Simulation summary

With WC, we obtain for CdZn₂SSe₂ (Cm) a calculated smallest direct gap of 0.918 eV. Calculations on RbHgAuS2 (Cmme) with RS-DDH yield a calculated smallest direct gap of 3.182 eV. Calculations on BeMgCd₂Te₄ (P4̄2m) (+1.6% biaxial strain in the (001) plane, other dimensions held) with HSE06 yield a calculated smallest direct gap of 2.223 eV. With HSE06, we obtain for Hf₂N₂S (P3̄m1) (at 8 GPa) a calculated smallest direct gap of 3.017 eV. Calculations on Mg₃ZnSe₄ (R3̄m) (at 10 GPa) with RS-DDH yield a calculated smallest direct gap of 2.471 eV. With PBEsol0, we obtain for Mg₂CdO₃ (I4/mmm) a calculated smallest direct gap of 4.947 eV. Calculations on MgZnO₂ (I4₁/amd) (-1.6% uniaxial strain along [001]) with PBEsol yield a calculated smallest direct gap of 3.166 eV. When MgZnO2 (alloy, P63mc) is measured, the band gap is 4.5 eV (film). Calculations on Au₂BrI (P4̄2₁m) (-0.5% uniaxial strain along [110]) with HSE06+D3(BJ) yield a calculated smallest direct gap of 2.676 eV, an energy relative to the unstrained cell of 0.040 meV/atom and a uniaxial stress, positive in tension of -0.092 GPa. Calculations on Pb₂AlTaO₆ (Fm3̄m) (at 1.5 GPa) with PBEsol yield a calculated smallest direct gap of 2.613 eV. With HSE06, we obtain for NaCaHgSb (F4̄3m) a calculated smallest direct gap of 0.681 eV. With PBEsol, we obtain for BaTaNbO₆ (Cm) (+1.5% uniaxial strain along [001], other dimensions held) a calculated smallest direct gap of 3.729 eV. Calculations on LiBiS2 (R-3m) (-0.75% biaxial strain in the (0001) plane) with HSE06 yield a calculated smallest direct gap of 2.069 eV.